[DFT (PBE)] BVSi2 (R3m): DOS near EF (about ±0.2 eV) = 0.449 states/eV per atom, average band velocity magnitude at EF = 4.627 10⁵ m/s
[DFT (PBEsol)] B1 LiF: conduction-band effective mass = 0.90 m_0
[WC] cubic BaF2 (Fm-3m, No. 225): bulk modulus B0 = 61 GPa [lab value: bulk modulus = 58.1 GPa (adiabatic)]
[DFT (PBE)] rock-salt SnSe (Fm-3m, No. 225): volume per atom = 27.8 Å³ per atom [lab value: volume = 27.27 Å³/atom (diffraction)]
[DFT (PBE)] rhombohedral As: ρ = 5.505 g/cm³, average nearest-neighbor distance = 2.550 Å, cell parameter a = 3.810 Å, length of lattice vector c = 10.79 Å, average of the 3 shortest interatomic distances from the As site = 2.550 Å [lab value: density = 5.72 g/cm³ (grey metallic (rhombohedral)), a = 3.76, c = 10.555 Å (powder, 298 K)]
[SCAN] Zn2GaAl3O8 (Cm, No. 8), +1.6% (100) biaxial strain: conduction-band effective mass = 0.31 m_0
[SCAN] In2CTe (R-3m, No. 166): calculated energy gap = 0.00 eV
[r2SCAN+rVV10] WSSe (P-6m2, No. 187), 5% unlike-species pairs, P-6m2 ordering (remark: doubtful: it includes the strain energy of another functional's geometry): energy relative to the P-6m2 ordering with 30% unlike pairs = -1.005 meV atom⁻¹